Simulation summary

TaRuCoAl [P4mm]
functional: PBE
density of states within about 0.2 eV of the Fermi energy: 0.560 states/eV per atom
mean magnitude of the group velocity on the Fermi surface: 2.931 10⁵ m/s

IrAgCuIn [Pmmm], -2.25% biaxial strain in the (001) plane
functional: PBEsol
density of states within about 0.2 eV of the Fermi energy: 0.252 states/eV per atom
mean magnitude of the group velocity on the Fermi surface: 7.018 10⁵ m/s
energy difference ΔE with respect to the unstrained lattice: 14.74 meV atom⁻¹

Ru2IrNi [P2/m], at 20 GPa
functional: LDA
density of states within about 0.2 eV of the Fermi energy: 1.091 states/eV per atom
mean magnitude of the group velocity on the Fermi surface: 4.264 10⁵ m/s

WC-type molybdenum mononitride [P$\bar{6}$m2]
functional: WC
density of states within about 0.2 eV of the Fermi energy: 0.529 states/eV per atom
mean magnitude of the group velocity on the Fermi surface: 6.441 10⁵ m/s

Mg2WB6 [P6/mmm], -1% biaxial strain in the (0001) plane
functional: PBE
density of states within about 0.2 eV of the Fermi energy: 0.242 states/eV per atom

W$_{3}$SnC [Pm$\bar{3}$m]
functional: vdW-DF2
density of states within about 0.2 eV of the Fermi energy: 0.548 states/eV per atom

Nb$_{2}$Se$_{3}$ [P2$_{1}$/m], -1.2% uniaxial strain along [100]
functional: PBE
density of states within about 0.2 eV of the Fermi energy: 0.503 states/eV per atom
energy difference ΔE with respect to the unstrained lattice: 0.820 meV atom⁻¹
applied uniaxial stress (σ > 0 for tension): -1.071 GPa

Hf2MoNb2N5 [I4mm], on the lattice of Hf2ZrNb2N5
functional: r²SCAN
density of states within about 0.2 eV of the Fermi energy: 0.398 states/eV per atom

Ni3Sn4 [C2/m], at 1.5 GPa
functional: PBE
density of states within about 0.2 eV of the Fermi energy: 0.429 states/eV per atom

SrMn$_{2}$As$_{2}$ [P$\bar{3}$m1]
functional: LDA (VWN)
remark: not the ground state
density of states within about 0.2 eV of the Fermi energy: 0.780 states/eV per atom
spin polarization near E$_{F}$: 1.11 %
maximum atom-resolved spin moment: 2.172 μ_B
measured: SrMn2As2 (trigonal CaAl2Si2-type, P-3m1): ordered moment = 3.6 μB (for Mn, neutron diffraction)

Hf2S3Se [Cm], on the lattice of Mo2S3Se
functional: vdW-DF-cx
density of states within about 0.2 eV of the Fermi energy: 0.335 states/eV per atom

TaNbRu5Pt [Pmm2]
functional: PBE
density of states within about 0.2 eV of the Fermi energy: 0.964 states/eV per atom

LaRh$_{2}$B$_{2}$C [I4/mmm], on the lattice of LaNi2B2C
functional: PBEsol
density of states within about 0.2 eV of the Fermi energy: 0.346 states/eV per atom

BeAl [P$\bar{6}$m2]
functional: PBEsol
density of states within about 0.2 eV of the Fermi energy: 0.388 states/eV per atom
mean magnitude of the group velocity on the Fermi surface: 11.48 10⁵ m/s

TlHgCl$_{3}$ [Pm$\bar{3}$m]
functional: PBE
density of states within about 0.2 eV of the Fermi energy: 0.076 states/eV per atom
VRH shear modulus G: 8.66 GPa
E$_{Hill}$: 23.69 GPa
C$_{11}$: 46.97 GPa
C$_{12}$: 21.35 GPa
C$_{44}$: 6.63 GPa

CuSnO$_{2}$ [P4mm], -3.6% biaxial strain in the (001) plane
functional: r²SCAN+D3(BJ)
density of states within about 0.2 eV of the Fermi energy: 0.234 states/eV per atom
mean magnitude of the group velocity on the Fermi surface: 5.116 10⁵ m/s
energy difference ΔE with respect to the unstrained lattice: 41.27 meV atom⁻¹
average in-plane stress (tensile positive): -11.19 GPa

ordered Hf$_{0.25}$Zr$_{0.25}$Ti$_{0.5}$Si [Pm], +1% biaxial strain in the (010) plane
functional: PBEsol
density of states within about 0.2 eV of the Fermi energy: 0.305 states/eV per atom
energy difference ΔE with respect to the unstrained lattice: 2.700 meV atom⁻¹
average in-plane stress (tensile positive): 2.733 GPa

PdPt2Ni2 [Imm2], on the lattice of CoPt2Ni2
functional: PBEsol
density of states within about 0.2 eV of the Fermi energy: 1.614 states/eV per atom
spin polarization near E$_{F}$: -39.23 %
maximum atom-resolved spin moment: 0.702 μ_B

In$_{2}$NP [P3m1], on the lattice of In2NAs
functional: PW91
density of states within about 0.2 eV of the Fermi energy: 0.145 states/eV per atom

InGaNAs [Cm]
functional: revPBE+D3(BJ)
remark: doubtful
density of states within about 0.2 eV of the Fermi energy: 0.343 states/eV per atom

rock-salt HfN [Fm-3m]
functional: LDA
density of states within about 0.2 eV of the Fermi energy: 0.292 states/eV per atom
mean magnitude of the group velocity on the Fermi surface: 11.28 10⁵ m/s

Nb$_{6}$CoCu [Pm$\bar{3}$], -1.6% uniaxial strain along [001]
functional: PBEsol
density of states within about 0.2 eV of the Fermi energy: 0.951 states/eV per atom
energy difference ΔE with respect to the unstrained lattice: 4.585 meV atom⁻¹
applied uniaxial stress (σ > 0 for tension): -5.656 GPa

Cu$_{4}$CoPtNi$_{2}$ [P4/mmm]
functional: PBE
density of states within about 0.2 eV of the Fermi energy: 1.158 states/eV per atom
spin polarization near E$_{F}$: -61.90 %
maximum atom-resolved spin moment: 1.689 μ_B

MgNiH$_{2}$ [P4/mmm], +2% biaxial strain in the (001) plane
functional: r²SCAN+rVV10
density of states within about 0.2 eV of the Fermi energy: 0.171 states/eV per atom
mean magnitude of the group velocity on the Fermi surface: 7.984 10⁵ m/s

B20 manganese monosilicide, -2.25% biaxial strain in the (001) plane, other dimensions held
functional: LDA
density of states within about 0.2 eV of the Fermi energy: 1.002 states/eV per atom
spin polarization near E$_{F}$: -3.36 %
maximum atom-resolved spin moment: 0.432 μ_B
measured: unstrained MnSi (B20, P213): ordered moment = 0.4 μB (for Mn, approximate, helical ordered state)

CsCl-type MgEr
functional: LDA
density of states within about 0.2 eV of the Fermi energy: 6.018 states/eV per atom
mean magnitude of the group velocity on the Fermi surface: 0.580 10⁵ m/s
spin polarization near E$_{F}$: -85.67 %
maximum atom-resolved spin moment: 2.340 μ_B

hexagonal GaTe [P63/mmc]
functional: LDA (VWN)
density of states within about 0.2 eV of the Fermi energy: 0.028 states/eV per atom

FeCoSi$_{4}$ [R$\bar{3}$m], +1.2% uniaxial strain along [1-100]
functional: vdW-DF
density of states within about 0.2 eV of the Fermi energy: 0.646 states/eV per atom
energy difference ΔE with respect to the unstrained lattice: 0.632 meV atom⁻¹
applied uniaxial stress (σ > 0 for tension): 1.254 GPa

GaVS4 [Cmmm], at 7.5 GPa
functional: RPBE
density of states within about 0.2 eV of the Fermi energy: 0.387 states/eV per atom

ordered CuGa$_{1.5}$Al$_{1.5}$ [P$\bar{4}$m2], at 10 GPa
functional: PBEsol
density of states within about 0.2 eV of the Fermi energy: 0.311 states/eV per atom

TiCr$_{3}$Al$_{2}$C$_{2}$ [P3m1], +2.4% uniaxial strain along [11-20]
functional: LDA
density of states within about 0.2 eV of the Fermi energy: 0.609 states/eV per atom

TiWNi$_{4}$ [C2/m], +2% biaxial strain in the (010) plane, other dimensions held
functional: PBE
density of states within about 0.2 eV of the Fermi energy: 0.698 states/eV per atom
energy difference ΔE with respect to the unstrained lattice: 13.54 meV atom⁻¹
average in-plane stress (tensile positive): 8.636 GPa